When Ni7Co2MoW2 in C2/m (-3% biaxial strain in the (010) plane) is calculated with CHGNet 0.3.0 (machine-learned potential), the energy relative to the unstrained cell is 19.98 meV/atom and the mean in-plane stress, positive in tension is -9.386 GPa. We ran DFT (LDA) on TiGe2 in I4/mmm and found that its volume is 15.4 Å³/atom. Measurements on TiGe2 (Fddd) find a volume of 15.97 Å³/atom (diffraction). When CaYSe2 in R-3m (+3% biaxial strain in the (0001) plane) is calculated with DFT (LDA), the volume is 23.9 Å³/atom. We ran TM on NiCuAl2 in P4/mmm (-1% biaxial strain in the (001) plane) and found that its volume is 12.1 Å³/atom. We ran DFT (r2SCAN) on Co4Pt3Mn2 in C2/m and found that its density of states within about 0.2 eV of the Fermi level is 0.569 states/eV per atom, its spin polarisation near the Fermi level is -44.27 % and its largest spin moment on one atom is 3.831 μB. We ran r²SCAN+D3(BJ) on C20H8N2S4 in P21 (at 6 GPa) and found that its mean electron effective mass is 5.06 m_e. When Ag2CuNTe4 in I-42m is calculated with DFT (r2SCAN), the density is 6.444 g/cm³ and the mean distance to the nearest neighbour is 2.438 Å. We ran DFT (LDA) on In2YKCl6 in R3 and found that its mean electron effective mass is 0.91 m_e. We ran DFT (r2SCAN) on InHf4C3 in P63/mmc and found that its volume is 15.0 Å³/atom. When Cd2Sn6TeSe7 in I4/mmm is calculated with DFT (r2SCAN), the formation energy is -0.43 eV/atom. When CoIn4Ni8 in C2/m is calculated with MACE-MPA-0 (machine-learned potential), the volume is 13.7 Å³/atom. We ran DFT (r2SCAN) on Mg4MnPd5 in P4/mmm (remark: not the ground state) and found that its lattice constant a is 3.040 Å, its lattice constant c is 16.82 Å, its density is 7.305 g/cm³ and its mean distance to the nearest neighbour is 2.723 Å.